Simulation summary

- (11-20) Co1 Cu1 Ga3 surface (P3m1, no. 156), 6.2 Å thick film: PBEsol (remark: doubtful: it includes the strain energy of another functional's geometry) surface energy σ 1.37 J m-2
- Mo1 S1 Se1 (P-3m1, no. 164): PBE0@PBE calculated bandgap energy 1.32 eV; vs measured: Mo1 S1 Se1 (P3m1): optical gap 1.78 eV (film, 1 layer, 0 K, photoluminescence of the neutral exciton)
- LaLuTa2O8 (C2), neutral La-on-Ta antisite (site 1 of 2), 24-atom cell: PBEsol total magnetization of the cell 1.999 Bohr magnetons, max. atomic spin moment ms 0.397 Bohr magnetons
- Ga1 Se1 Te1 Tl1 (P3m1, no. 156), nanosheet, 1 layer thick: PBE+D3(BJ) conduction-band effective mass 0.14 m_0